According to GFN1-xTB (tight binding), B4NP2As (Pmm2) has an elastic Debye temperature of 886.9 K.

At the DFT (LDA) level, AlGeTe3 (P-31m) shows a hole mass (harmonic mean over directions) of 0.300 m_e, a shear modulus (Hill average) of 16.45 GPa, a Young's modulus (Hill average) of 41.76 GPa, an elastic constant C11 of 99.03 GPa and an elastic constant C12 of 28.05 GPa.

Experiment gives unstrained BaAl2O4 (P63) a band gap of 5.8 eV (approximate). According to HISS, barium aluminate (BaAl2O4) (C2) (-3.6% strain along [001], no Poisson relaxation) has a theoretical smallest direct gap of 7.135 eV.

According to MN15-L, TiAgAu (I4mm) has a magnetic moment of 0.24 μB per atom.

According to SCAN+rVV10, K5AuO2S (P4/mmm) has a volume of 26.9 Å³ per atom.

According to DFT-PBEsol, Li2SnGeSe3S (Cm) (+0.8% biaxial strain in the (100) plane) has an energy relative to the unstrained cell of 0.631 meV/atom and a mean in-plane stress, positive in tension of 0.562 GPa.

At the DFT (LDA) level, HfZnGa2 (P4/mmm) (remark: without LO-TO splitting) shows a highest zone-center phonon of 225 cm⁻¹.

As measured, BaSi2 (P-3m1) has a volume of 25.20 Å³/atom (diffraction). At the MS0 level, barium disilicide (BaSi2) (C2/m) shows a volume of 26.0 Å³ per atom.

According to PET-OMat-S (machine-learned potential), AcAg2BS4 (I222) (-3.6% strain along [100], no Poisson relaxation) (remark: without LO-TO splitting) has a highest zone-center phonon of 639 cm⁻¹.

At the DFT-PBEsol level, Cd3Zn2S3Se2 (R3m) shows an electron effective mass of 0.10 electron masses.

At the MS0 level, TaPd2Al (P4/mmm) (under biaxial strain of +1% in the (001) plane) shows a theoretical band gap of 0.00 eV.

At the hybrid DFT (HSE06) level, MoSiSb (P4/nmm) (remark: doubtful: it includes the strain energy of another functional's geometry) shows a formation energy of -0.15 eV per atom.